First-principles data

Task: estimate the GGA-PBEsol result for Mo1 Se4 V1 (No. 187) (remark: doubtful: it includes the strain energy of another functional's geometry).
Answer: formation energy -0.69 eV/atom

Q: What does GGA-PBEsol give for SnPS3 (R-3) (remark: doubtful: it includes the strain energy of another functional's geometry)?
A: The formation energy is -0.34 eV/atom.

Task: estimate the r²SCAN result for Cd2Hg2SSe3 (P3m1).
Answer: formation energy -0.50 eV/atom

Task: estimate the DFT-LDA result for In4 N1 Sb3 (No. 25) (remark: doubtful: it includes the strain energy of another functional's geometry).
Answer: formation energy 0.06 eV/atom

Task: estimate the GGA-PBEsol result for Ge1 O4 Zr1 (No. 141).
Answer: formation energy -2.62 eV/atom

Task: estimate the r²SCAN result for Ag2 Ge1 Sn1 Sr1 (No. 44).
Answer: formation energy -0.34 eV/atom

Q: What does r²SCAN give for Al1 As6 Bi1 In6 (No. 160)?
A: The formation energy is -0.33 eV/atom.

Task: estimate the HSE result for ordered W0.5Mo2.5Nb (No. 139).
Answer: formation energy -0.11 eV/atom

Q: What does WC give for LuInNb2O8 (Cm) (remark: doubtful: it includes the strain energy of another functional's geometry)?
A: The formation energy is -2.81 eV/atom.

Q: What does r2SCAN+D3(BJ) give for KNbS3 (R-3)?
A: The formation energy is -1.31 eV/atom.

Q: What does LAK give for Al2 C2 Ca1 (No. 164)?
A: The formation energy is -0.34 eV/atom.

Task: estimate the SevenNet-0 (machine-learned potential) result for Au1 Ni1 Pd1 Sn2 (No. 156).
Answer: formation energy -0.29 eV/atom

Task: estimate the GGA-PBEsol result for HgPbF6 (R-3).
Answer: formation energy -1.71 eV/atom

Q: What does GGA-PBEsol give for SrAuIn2Ge (I4mm)?
A: The formation energy is -0.50 eV/atom.

Q: What does HSE give for Al1 Bi1 O2 S1 (No. 99)?
A: The formation energy is -1.68 eV/atom.

Q: What does HSE give for Au3 Ba2 O6 Sr1 (No. 12)?
A: The formation energy is -1.23 eV/atom.

Q: What does DFT-LDA give for ordered ZnSe0.25Te0.75 (No. 160) (remark: doubtful: it includes the strain energy of another functional's geometry)?
A: The formation energy is -0.43 eV/atom.

Q: What does optB88-vdW give for MoHf2S6 (R-3) (remark: doubtful: it includes the strain energy of another functional's geometry)?
A: The formation energy is -1.38 eV/atom.

Task: estimate the DFT-LDA result for N3 Nb1 Ta1 V1 (No. 38) (remark: doubtful: it includes the strain energy of another functional's geometry).
Answer: formation energy -1.53 eV/atom

Q: What does mBEEF give for FrLiHgTeSe (C2221)?
A: The formation energy is -0.94 eV/atom.

Task: estimate the MACE-MPA-0 (machine-learned potential) result for Al2 Li1 Mg3 Zn6 (No. 160).
Answer: formation energy -0.12 eV/atom

Task: estimate the DFT-LDA result for Au1 Ca1 Mg1 Si2 (No. 119).
Answer: formation energy -0.55 eV/atom

Q: What does WC give for ordered Hg0.5Zn0.5Se (No. 122) (remark: doubtful: it includes the strain energy of another functional's geometry)?
A: The formation energy is -0.44 eV/atom.

Q: What does PET-OMat-S (machine-learned potential) give for In5PN2Sb2 (C2/m)?
A: The formation energy is 0.27 eV/atom.

Task: estimate the GGA-PBEsol result for Al2 V1 Zr1 (No. 139).
Answer: formation energy -0.27 eV/atom

Task: estimate the r²SCAN result for Ge1 Si3 Ti1 V1 (No. 5).
Answer: formation energy -0.40 eV/atom

Task: estimate the GGA-PBEsol result for Al2 Ga1 Ge1 (No. 160).
Answer: formation energy 0.08 eV/atom

Q: What does HSE give for Al1 Ga1 S1 Se2 (No. 9)?
A: The formation energy is -0.89 eV/atom.

Q: What does RPA@r2SCAN give for 3R-MoTe2?
A: The formation energy is -0.34 eV/atom.
Experiment gives MoTe2 (P21/m) a formation enthalpy of -84 kJ/mol (powder, 298.15 K, quoted from O'Hare and Hope).

Task: estimate the HSE result for Zn2GaNO2 (Cmc21).
Answer: formation energy -1.20 eV/atom

Q: What does SevenNet-0 (machine-learned potential) give for Ga2 O4 Sc1 Se2 Y1 (No. 107)?
A: The formation energy is -2.16 eV/atom.

Task: estimate the GGA-PBEsol result for ordered InP0.4As0.2Sb0.4 (No. 160).
Answer: formation energy -0.11 eV/atom